* Sr$_3$Ge$_2$O$_7$ (I4/mmm): HSE06 hybrid DFT calculated smallest direct gap 3.98 eV
* Hg$_2$GeTe$_4$ (I-4): HSE06 hybrid DFT calculated smallest direct gap 0.80 eV [lab value: band gap = 0.4 eV (polycrystal, Goldsmid-Sharp estimate from the measured Seebeck maximum)]